{"formula": "YGaF6", "sg": "Fm-3m", "case": "Y-site Hf (Hf(Y)), site fraction 1/8", "xc": "r2SCAN meta-GGA", "unit-cell edge length a [angstrom]": 8.097, "ΔV/V (per-atom volumes) [%]": -0.514}
{"formula": "Ag2IrF6", "sg": "P-31m", "xc": "r2SCAN meta-GGA", "unit-cell edge length a [angstrom]": 5.572, "c-axis lattice parameter [angstrom]": 4.920}
{"formula": "TiNi3Si8", "sg": "R-3m", "case": "Ni-site Pd (Pd(Ni)) (site 2 of 2), site fraction 1/12", "xc": "r2SCAN meta-GGA", "unit-cell edge length a [angstrom]": 3.737, "c-axis lattice parameter [angstrom]": 41.68, "average distance from the impurity site to the 8 nearest atoms [angstrom]": 2.440, "ΔV/V (per-atom volumes) [%]": 1.411}
{"formula": "AgFeZr2F11", "sg": "C2/m", "case": "Zr-site Ta (Ta(Zr)), site fraction 1/4", "xc": "r2SCAN meta-GGA", "unit-cell edge length a [angstrom]": 9.124, "unit-cell parameter b [angstrom]": 6.902, "c-axis lattice parameter [angstrom]": 7.716, "average distance from the impurity site to the 7 nearest atoms [angstrom]": 2.040, "ΔV/V (per-atom volumes) [%]": -1.925}
{"formula": "Ti4Al3", "sg": "P63/m", "xc": "r2SCAN meta-GGA", "unit-cell edge length a [angstrom]": 7.624, "c-axis lattice parameter [angstrom]": 4.519, "density ρ [g cm⁻³]": 3.977, "mean nearest-neighbour distance [angstrom]": 2.713, "minimum nearest-neighbour distance [angstrom]": 2.696}
{"formula": "Sr3Ga3Ge2TaO14", "sg": "P321", "case": "In substituting for Ge, 1 in 4", "xc": "r2SCAN meta-GGA", "unit-cell edge length a [angstrom]": 8.447, "c-axis lattice parameter [angstrom]": 5.136, "average distance from the impurity site to the 4 nearest atoms [angstrom]": 2.020, "ΔV/V (per-atom volumes) [%]": 1.576}
{"formula": "A15 V3Pd", "case": "vanadium-site Ca (Ca(V)), 4.17% Ca substitution", "xc": "GGA-PBEsol", "unit-cell edge length a [angstrom]": 4.788, "average distance from the impurity site to the 14 nearest atoms [angstrom]": 2.870, "ΔV/V (per-atom volumes) [%]": 2.417}
{"formula": "ordered Hf0.5Ti0.5Mn2", "sg": "F-43m", "case": "Ti-site Mo (Mo(Ti)), site fraction 1/4", "xc": "r2SCAN meta-GGA", "remark": "doubtful", "unit-cell edge length a [angstrom]": 6.908, "average distance from the impurity site to the 16 nearest atoms [angstrom]": 2.888, "ΔV/V (per-atom volumes) [%]": 0.064}
{"formula": "LiLa2MoO6", "sg": "P21/c", "xc": "HSE06 hybrid DFT", "unit-cell edge length a [angstrom]": 5.590, "unit-cell parameter b [angstrom]": 5.696, "c-axis lattice parameter [angstrom]": 9.655, "lab value": "a = 5.594, b = 5.692 Å (299.7 K, neutron powder diffraction, on the paper's own axes)"}
{"formula": "tetragonal MoGe2", "xc": "GGA-PBEsol", "unit-cell edge length a [angstrom]": 3.297, "c-axis lattice parameter [angstrom]": 8.186, "lab value": "a = 3.313, c = 8.195 Å (β, X-ray diffraction)"}
{"formula": "FrNa2Cu3P2", "sg": "R-3m", "case": "Fr-site Ba (Ba(Fr)), site fraction 1/4", "xc": "r2SCAN meta-GGA", "unit-cell edge length a [angstrom]": 5.303, "c-axis lattice parameter [angstrom]": 21.37, "average distance from the impurity site to the 18 nearest atoms [angstrom]": 3.694, "ΔV/V (per-atom volumes) [%]": -8.438}
{"formula": "Zr10FeSb5", "sg": "C2", "case": "Zr-site Ti (Ti(Zr)) (6-fold site), site fraction 1/20", "xc": "GGA-PBEsol", "unit-cell edge length a [angstrom]": 12.30, "unit-cell parameter b [angstrom]": 11.03, "c-axis lattice parameter [angstrom]": 5.435, "average distance from the impurity site to the 6 nearest atoms [angstrom]": 2.780, "ΔV/V (per-atom volumes) [%]": -0.905}
{"formula": "ordered CdSe0.5Te0.5", "sg": "P3m1", "case": "Te-site I (I(Te)), site fraction 1/9", "xc": "r2SCAN meta-GGA", "unit-cell edge length a [angstrom]": 4.511, "c-axis lattice parameter [angstrom]": 7.371, "average distance from the impurity site to the 4 nearest atoms [angstrom]": 3.071, "ΔV/V (per-atom volumes) [%]": 1.496}
{"formula": "InGaZnO4", "sg": "R3m", "case": "Zn-site Rh (Rh(Zn)), site fraction 1/7", "xc": "r2SCAN meta-GGA", "unit-cell edge length a [angstrom]": 3.331, "c-axis lattice parameter [angstrom]": 25.66, "average distance from the impurity site to the 4 nearest atoms [angstrom]": 2.105, "ΔV/V (per-atom volumes) [%]": 0.883}
{"formula": "BeAg2SnSe4", "sg": "I-4", "case": "Se-site Cl (Cl(Se)), site fraction 1/16", "xc": "HSE06 hybrid DFT", "unit-cell edge length a [angstrom]": 5.993, "c-axis lattice parameter [angstrom]": 11.09, "average distance from the impurity site to its closest neighbour [angstrom]": 1.997, "ΔV/V (per-atom volumes) [%]": 1.115}
{"formula": "In4Ga3P2As5", "sg": "Cm", "xc": "r2SCAN meta-GGA", "unit-cell edge length a [angstrom]": 7.171, "unit-cell parameter b [angstrom]": 4.140, "c-axis lattice parameter [angstrom]": 23.93}
{"formula": "In2Ga4AsSb5", "sg": "P3m1", "case": "Sb-site Bi (Bi(Sb)) (site 3 of 5), site fraction 1/15", "xc": "r2SCAN meta-GGA", "unit-cell edge length a [angstrom]": 4.371, "c-axis lattice parameter [angstrom]": 21.77, "average distance from the impurity site to the 4 nearest atoms [angstrom]": 2.801, "ΔV/V (per-atom volumes) [%]": 0.456}
{"formula": "Sr4Ga3Ge", "sg": "Pmm2", "xc": "r2SCAN meta-GGA", "unit-cell edge length a [angstrom]": 4.358, "unit-cell parameter b [angstrom]": 4.749, "c-axis lattice parameter [angstrom]": 11.83}
{"formula": "FePtPdCu", "sg": "I-4m2", "case": "Pt-site Al (Al(Pt)), site fraction 1/8", "xc": "r2SCAN meta-GGA", "unit-cell edge length a [angstrom]": 3.905, "c-axis lattice parameter [angstrom]": 7.109, "average distance from the impurity site to the 12 nearest atoms [angstrom]": 2.667, "ΔV/V (per-atom volumes) [%]": -0.223}
{"formula": "Rb2Ag2HfS4", "sg": "C222", "case": "Rb-site Cs (Cs(Rb)), site fraction 1/8", "xc": "r2SCAN meta-GGA", "unit-cell edge length a [angstrom]": 6.100, "unit-cell parameter b [angstrom]": 13.57, "c-axis lattice parameter [angstrom]": 6.076, "average distance from the impurity site to the 18 nearest atoms [angstrom]": 3.934, "ΔV/V (per-atom volumes) [%]": 0.919}
{"formula": "Mn2ZnGa", "sg": "Fm-3m", "xc": "r2SCAN meta-GGA", "unit-cell edge length a [angstrom]": 6.100, "density ρ [g cm⁻³]": 7.168, "mean nearest-neighbour distance [angstrom]": 2.642, "minimum nearest-neighbour distance [angstrom]": 2.642}
{"formula": "Pt2AgZn2", "case": "(100) film, film thickness ~7 Å, plane indexed on the ordered lattice", "xc": "GGA-PBEsol", "unit-cell edge length a [angstrom]": 2.823, "unit-cell parameter b [angstrom]": 7.339, "mean nearest-neighbour distance [angstrom]": 2.584, "vertical distance between the top and bottom atoms [angstrom]": 5.846}
{"formula": "AuTeSe", "sg": "P2/c", "xc": "r2SCAN meta-GGA", "unit-cell edge length a [angstrom]": 8.576, "unit-cell parameter b [angstrom]": 4.432, "c-axis lattice parameter [angstrom]": 9.857}
{"formula": "CsInBr3", "sg": "R-3", "xc": "r2SCAN meta-GGA", "unit-cell edge length a [angstrom]": 8.216, "c-axis lattice parameter [angstrom]": 19.64}
{"formula": "La4Al3O10", "sg": "I4/mmm", "case": "O-site C (C(O)) (site 3 of 4), 10% C substitution", "xc": "r2SCAN meta-GGA", "unit-cell edge length a [angstrom]": 3.782, "c-axis lattice parameter [angstrom]": 28.35, "average distance from the impurity site to its closest neighbour [angstrom]": 2.192, "ΔV/V (per-atom volumes) [%]": 2.301}
{"formula": "InGa5Al2P8", "sg": "Pm", "xc": "r2SCAN meta-GGA", "unit-cell edge length a [angstrom]": 6.758, "unit-cell parameter b [angstrom]": 3.899, "c-axis lattice parameter [angstrom]": 12.94}
{"formula": "chalcopyrite MgSiP2", "case": "Mg-site Nb (Nb(Mg)), site fraction 1/10", "xc": "r2SCAN meta-GGA", "unit-cell edge length a [angstrom]": 5.681, "c-axis lattice parameter [angstrom]": 10.30, "average distance from the impurity site to the 4 nearest atoms [angstrom]": 2.464, "ΔV/V (per-atom volumes) [%]": -0.023}
{"formula": "bixbyite In2O3", "case": "In-site Ge (Ge(In)) (site 1 of 2), site fraction 1/16", "xc": "r2SCAN meta-GGA", "unit-cell edge length a [angstrom]": 10.12, "average distance from the impurity site to the 6 nearest atoms [angstrom]": 1.950, "ΔV/V (per-atom volumes) [%]": -1.095}
{"formula": "Cd2Zn4STe5", "sg": "P1", "case": "Zn-site Al (Al(Zn)) (site 2 of 4), site fraction 1/8", "xc": "GGA-PBEsol", "unit-cell edge length a [angstrom]": 4.359, "unit-cell parameter b [angstrom]": 7.505, "c-axis lattice parameter [angstrom]": 11.46, "average distance from the impurity site to the 4 nearest atoms [angstrom]": 2.687, "ΔV/V (per-atom volumes) [%]": 1.712}
{"formula": "omega-Ti", "case": "substitutional Bi (Bi(Ti)) (11-fold site), site fraction 1/36", "xc": "r2SCAN meta-GGA", "unit-cell edge length a [angstrom]": 4.597, "c-axis lattice parameter [angstrom]": 2.830, "average distance from the impurity site to the 11 nearest atoms [angstrom]": 2.939, "ΔV/V (per-atom volumes) [%]": 1.488}
{"formula": "ScHfIrCu", "sg": "F-43m", "xc": "r2SCAN meta-GGA", "unit-cell edge length a [angstrom]": 6.472}
{"formula": "BaGaTaO5", "sg": "C2/c", "case": "O-site F (F(O)) (site 1 of 3), site fraction 1/20", "xc": "r2SCAN meta-GGA", "unit-cell edge length a [angstrom]": 7.085, "unit-cell parameter b [angstrom]": 9.484, "c-axis lattice parameter [angstrom]": 7.660, "average distance from the impurity site to the 2 nearest atoms [angstrom]": 2.136, "ΔV/V (per-atom volumes) [%]": 1.503}